Q: What does PET-MAD-S 1.6 (machine-learned potential) give for Mg4TeSSe2 (space group I-42m, No. 121)?
A: The formation energy is -1.41 eV atom⁻¹.

Q: What does r²SCAN give for the (010) surface of NiCuAl (space group Cm) (4.1 Å film)?
A: The calculated VBM–CBM gap is 0.00 eV.

Task: estimate the GGA-PBEsol result for the V_Mg (q = 0) defect in wurtzite MgTe (36-atom host supercell, Te-rich regime).
Answer: defect formation energy 2.43 eV

Task: estimate the vdW-DF-cx result for Li2AgPd (space group Fm-3m, No. 225) (remark: doubtful: it includes the strain energy of another functional's geometry).
Answer: formation energy -0.26 eV atom⁻¹

Task: estimate the GGA-PBEsol result for the (0 0 1) facet of Co3Pd2 (space group C2/m, No. 12) (4.1-Å-thick slab).
Answer: work function φ 4.54 eV

Task: estimate the HSE result for the V_S (q = 0) defect in Na3AgS2 (space group Ibam, No. 72) (24-atom supercell).
Answer: calculated maximum gap around the Fermi energy 1.829 eV and calculated energy gap between occupied and unoccupied states 1.829 eV

Q: What does SevenNet-0 (machine-learned potential) give for AuCuSn2 (space group P3m1, No. 156)?
A: The K_0 is 75 GPa.

Q: What does GGA-PBEsol give for the (1 1 0) facet of cubic SrF2 (space group Fm-3m, No. 225) (10.2-Å-thick slab)?
A: The electron affinity χ is 0.87 eV.

Task: estimate the GGA-PBE result for CdSnPSb (space group R3m, No. 160).
Answer: volume per atom 31.0 Å³/atom

Q: What does GGA-PBEsol give for cubic CsHgCl3 (space group Pm-3m) (remark: doubtful)?
A: The modulus of rigidity (Hill average) is 11.74 GPa, the VRH Young's modulus is 31.62 GPa, the second-order elastic constant C11 is 54.92 GPa, the second-order elastic constant C12 is 24.19 GPa, the second-order elastic constant C44 is 9.79 GPa and the Poisson's ratio from the Hill-averaged bulk and shear moduli is 0.347.

Task: estimate the GGA-PBE result for a (0001) film of Si3N4 (about 7 Å thick).
Answer: valence band maximum below the vacuum level 5.77 eV

Q: What does PBE+D3(BJ) give for the Pb_Bi defect (next to 1 Se and 5 Te) in Bi3SbSeTe5 (space group P1, No. 1) (substituted fraction x = 1/9) (remark: doubtful)?
A: The ΔE_sub is 0.12 eV.

Task: estimate the GGA-PBEsol result for the (001) surface of W2MoSi6 (space group Fmmm) (6.8 Å film).
Answer: ⟨d_NN⟩ 2.536 Å, film thickness measured between the outermost atomic centers 4.571 Å and shortest interatomic contact 2.506 Å

Q: What does PET-OMat-S (machine-learned potential) give for AgGa4 (space group Ccce, No. 68)?
A: The volume per atom is 19.4 Å³/atom.

Task: estimate the LAK result for the Zr_Nb (q = 0) defect in ZrNbCN (space group R3m, No. 160) (28-atom supercell, referenced to the pure elements) (remark: doubtful: it includes the strain energy of another functional's geometry).
Answer: defect formation energy -0.91 eV

Task: estimate the PET-MAD-S 1.6 (machine-learned potential) result for the (0 0 1) facet of beta-Ag2Se (15.4-Å-thick slab).
Answer: surface energy 0.41 J/m2

Q: What does PET-OMAD-S+D3(BJ) (machine-learned potential) give for the I_Se defect (2-fold site) in Sb2Se3 (space group Pnma, No. 62) (substituted fraction x = 1/24)?
A: The ΔE_sub is -0.24 eV.

Task: estimate the HSE result for the (1 1 0) facet of zinc-blende InAs (12.9-Å-thick slab).
Answer: valence band maximum below the vacuum level 5.24 eV
In the lab, it shows an ionisation energy of 5.42 eV ((110) face).

Q: What does GGA-PBE give for a neutral Sb vacancy (next to 6 Se) in a sheet of Sb2Se2Te (under -1.5% of biaxial strain in its plane, 35-atom cell) (remark: doubtful)?
A: The work function φ is 5.50 eV.

Task: estimate the GGA-PBE result for a neutral As vacancy in In4AsSb2P (space group Pm) (32-atom cell) (remark: doubtful).
Answer: total magnetization of the cell 0.112 Bohr magnetons and maximum atom-resolved spin moment 0.009 Bohr magnetons

Q: What does PET-MAD-S 1.6 (machine-learned potential) give for the Cl_S defect in CdZn3SeSTe2 (space group Cm, No. 8) (substituted fraction x = 1/4)?
A: The ΔE_sub is 0.37 eV.

Task: estimate the AM05 result for the (100) surface of In4GaPAs4 (space group I-4m2) (4.2 Å film).
Answer: valence band maximum below the vacuum level 4.99 eV

Q: What does MACE-MPA-0 (machine-learned potential) give for PdSeS (space group P2_1/c, No. 14) (remark: doubtful: it relaxed to a cell whose proportions differ from the given one's by over 8%)?
A: The K_0 is 31 GPa.

Q: What does r²SCAN give for RuIn3 (space group P42/mnm)?
A: The volume per atom is 22.6 Å³/atom.